Simulation summary

At the Boltzmann equation in r2SCAN+U level, Cu2Pd3O5 (P42/m, no. 84) (temperature: 300) (remark: without scattering by spins) shows an average lattice thermal conductivity at 300 K (r2SCAN+U) of 47.9 W/m-K, a minimum over directions of the lattice thermal conductivity κl at 300 K from Boltzmann transport using r2SCAN with a Hubbard U correction of 46.33 W/m-K and a κ_lat anisotropy ratio (max/min) at 300 K from BTE calculations using r2SCAN with a Hubbard U correction of 1.05.
At the Boltzmann equation in r2SCAN+U level, FeF4 (C2/c, no. 15) (temperature: 300) (remark: without scattering by spins) shows an average lattice thermal conductivity at 300 K (r2SCAN+U) of 1.59 W/m-K, a minimum over directions of the lattice thermal conductivity κl at 300 K from Boltzmann transport using r2SCAN with a Hubbard U correction of 0.88 W/m-K and a κ_lat anisotropy ratio (max/min) at 300 K from BTE calculations using r2SCAN with a Hubbard U correction of 2.37.
At the Boltzmann equation in r2SCAN+U level, MnScAsO6 (P312, no. 149) (temperature: 300) (remark: without scattering by spins) shows an average lattice thermal conductivity at 300 K (r2SCAN+U) of 17.6 W/m-K, a minimum over directions of the lattice thermal conductivity κl at 300 K from Boltzmann transport using r2SCAN with a Hubbard U correction of 12.42 W/m-K and a κ_lat anisotropy ratio (max/min) at 300 K from BTE calculations using r2SCAN with a Hubbard U correction of 1.62.
According to Boltzmann equation in r2SCAN+U, MgNi(BO3)2 (R-3) (temperature: 300) has an average lattice thermal conductivity at 300 K (r2SCAN+U) of 25.4 W/m-K, a minimum over directions of the lattice thermal conductivity κl at 300 K from Boltzmann transport using r2SCAN with a Hubbard U correction of 15.20 W/m-K, a κ_lat anisotropy ratio (max/min) at 300 K from BTE calculations using r2SCAN with a Hubbard U correction of 2.01, a mean phonon Γ/ω at 300 K (r2SCAN+U BTE) of 0.70 % and a relative contribution of phonon coherences to the lattice thermal conductivity at 300 K (BTE, r2SCAN+U) of 1.16 %.
At the Boltzmann equation in r2SCAN+U level, Mg3VO4 (R-3m) (temperature: 300) (remark: without scattering by spins) shows an average lattice thermal conductivity at 300 K (r2SCAN+U) of 28.5 W/m-K, a minimum over directions of the lattice thermal conductivity κl at 300 K from Boltzmann transport using r2SCAN with a Hubbard U correction of 20.78 W/m-K and a κ_lat anisotropy ratio (max/min) at 300 K from BTE calculations using r2SCAN with a Hubbard U correction of 1.56.
According to Boltzmann equation in r2SCAN+U, Mg4VO5 (P-3m1, no. 164) (temperature: 300) (remark: without scattering by spins) has an average lattice thermal conductivity at 300 K (r2SCAN+U) of 24.8 W/m-K.
According to Boltzmann equation in r2SCAN+U, Mo2O3 (R-3c, no. 167) (temperature: 300) (remark: without scattering by spins) has an average lattice thermal conductivity at 300 K (r2SCAN+U) of 30.0 W/m-K, a minimum over directions of the lattice thermal conductivity κl at 300 K from Boltzmann transport using r2SCAN with a Hubbard U correction of 24.45 W/m-K and a κ_lat anisotropy ratio (max/min) at 300 K from BTE calculations using r2SCAN with a Hubbard U correction of 1.68.
According to Boltzmann equation in r2SCAN+U, Ca3WO6 (R-3, no. 148) (temperature: 300) has an average lattice thermal conductivity at 300 K (r2SCAN+U) of 6.61 W/m-K, a minimum over directions of the lattice thermal conductivity κl at 300 K from Boltzmann transport using r2SCAN with a Hubbard U correction of 6.26 W/m-K, a κ_lat anisotropy ratio (max/min) at 300 K from BTE calculations using r2SCAN with a Hubbard U correction of 1.08, an average frequency-normalised phonon broadening at 300 K at the r2SCAN+U level of 1.8 % and a relative contribution of phonon coherences to the lattice thermal conductivity at 300 K (BTE, r2SCAN+U) of 6.71 %.
At the Boltzmann equation in r2SCAN+U level, Na2PbNiO4 (C2/c, no. 15) (temperature: 300) (remark: without scattering by spins) shows an average lattice thermal conductivity at 300 K (r2SCAN+U) of 3.80 W/m-K, a minimum over directions of the lattice thermal conductivity κl at 300 K from Boltzmann transport using r2SCAN with a Hubbard U correction of 3.13 W/m-K and a κ_lat anisotropy ratio (max/min) at 300 K from BTE calculations using r2SCAN with a Hubbard U correction of 1.59.
As measured, LiCoO2 (R-3m) has a thermal conductivity of 4 W/(m K) (polycrystal, 280 K, steady-state). According to Boltzmann equation in r2SCAN+U, O3-LiCoO2 (temperature: 300) has an average lattice thermal conductivity at 300 K (r2SCAN+U) of 30.1 W/m-K, a minimum over directions of the lattice thermal conductivity κl at 300 K from Boltzmann transport using r2SCAN with a Hubbard U correction of 8.27 W/m-K, a κ_lat anisotropy ratio (max/min) at 300 K from BTE calculations using r2SCAN with a Hubbard U correction of 4.96, a mean phonon Γ/ω at 300 K (r2SCAN+U BTE) of 1.43 % and a relative contribution of phonon coherences to the lattice thermal conductivity at 300 K (BTE, r2SCAN+U) of 0.63 %.
According to Boltzmann equation in r2SCAN+U, NiAs2O6 (P-31m) (temperature: 300) (remark: without scattering by spins) has an average lattice thermal conductivity at 300 K (r2SCAN+U) of 22.5 W/m-K, a minimum over directions of the lattice thermal conductivity κl at 300 K from Boltzmann transport using r2SCAN with a Hubbard U correction of 15.18 W/m-K and a κ_lat anisotropy ratio (max/min) at 300 K from BTE calculations using r2SCAN with a Hubbard U correction of 1.72.
According to Boltzmann equation in r2SCAN+U, Cs4KNiO4 (P21/c) (temperature: 300) (remark: without scattering by spins) has an average lattice thermal conductivity at 300 K (r2SCAN+U) of 0.42 W/m-K, a minimum over directions of the lattice thermal conductivity κl at 300 K from Boltzmann transport using r2SCAN with a Hubbard U correction of 0.30 W/m-K and a κ_lat anisotropy ratio (max/min) at 300 K from BTE calculations using r2SCAN with a Hubbard U correction of 1.80.
According to Boltzmann equation in r2SCAN+U, Sm7Mo7O30 (R-3, no. 148) (temperature: 300) (remark: without scattering by spins) has an average lattice thermal conductivity at 300 K (r2SCAN+U) of 1.69 W/m-K, a minimum over directions of the lattice thermal conductivity κl at 300 K from Boltzmann transport using r2SCAN with a Hubbard U correction of 1.64 W/m-K and a κ_lat anisotropy ratio (max/min) at 300 K from BTE calculations using r2SCAN with a Hubbard U correction of 1.04.
At the Boltzmann equation in r2SCAN+U level, TbBiV2W2O12 (Pc, no. 7) (temperature: 300) (remark: without scattering by spins) shows an average lattice thermal conductivity at 300 K (r2SCAN+U) of 3.37 W/m-K, a minimum over directions of the lattice thermal conductivity κl at 300 K from Boltzmann transport using r2SCAN with a Hubbard U correction of 2.61 W/m-K and a κ_lat anisotropy ratio (max/min) at 300 K from BTE calculations using r2SCAN with a Hubbard U correction of 1.64.
At the Boltzmann equation in r2SCAN+U level, majindeite (Mg2Mo3O8) (temperature: 300) shows an average lattice thermal conductivity at 300 K (r2SCAN+U) of 18.6 W/m-K, a minimum over directions of the lattice thermal conductivity κl at 300 K from Boltzmann transport using r2SCAN with a Hubbard U correction of 11.78 W/m-K, a κ_lat anisotropy ratio (max/min) at 300 K from BTE calculations using r2SCAN with a Hubbard U correction of 1.87, a mean phonon Γ/ω at 300 K (r2SCAN+U BTE) of 0.81 % and a relative contribution of phonon coherences to the lattice thermal conductivity at 300 K (BTE, r2SCAN+U) of 2.01 %.
According to Boltzmann equation in r2SCAN+U, Ag2TiO3 (P-1) (temperature: 300) has an average lattice thermal conductivity at 300 K (r2SCAN+U) of 0.85 W/m-K, a minimum over directions of the lattice thermal conductivity κl at 300 K from Boltzmann transport using r2SCAN with a Hubbard U correction of 0.62 W/m-K, a κ_lat anisotropy ratio (max/min) at 300 K from BTE calculations using r2SCAN with a Hubbard U correction of 1.73, a mean phonon Γ/ω at 300 K (r2SCAN+U BTE) of 7.97 % and a relative contribution of phonon coherences to the lattice thermal conductivity at 300 K (BTE, r2SCAN+U) of 58.52 %.